DFT results

## ordered GaTe0.5Se0.5 [P-6m2], at a pressure of 2 GPa
PET-MAD-S 1.6+D3(BJ) (machine-learned potential) results
volume per atom: 25.6 Å³ per atom

## fcc Al
PBE results
volume per atom: 16.4 Å³ per atom
experiment: volume 16.60 Å³/atom (diffraction)

## KSrHfBiO6 [F-43m], -1.5% equibiaxial strain in (111)
PBE results
volume per atom: 14.3 Å³ per atom

## ordered Sn0.75Si0.25O2 [Cmmm], +3% strain applied along the [001] axis
SevenNet-0 (machine-learned potential) results
volume per atom: 11.5 Å³ per atom

## Fe6Sn4C [P63/mmc]
PBE results
volume per atom: 14.9 Å³ per atom

## RuNiSi2 [P4/mmm]
PBEsol results
volume per atom: 11.7 Å³ per atom

## ordered W0.2Mo0.8C [Amm2], -1.6% equibiaxial strain in (001)
MACE-MPA-0 (machine-learned potential) results
volume per atom: 10.1 Å³ per atom

## CaCu5-type LaCu5
PBEsol results
volume per atom: 15.2 Å³ per atom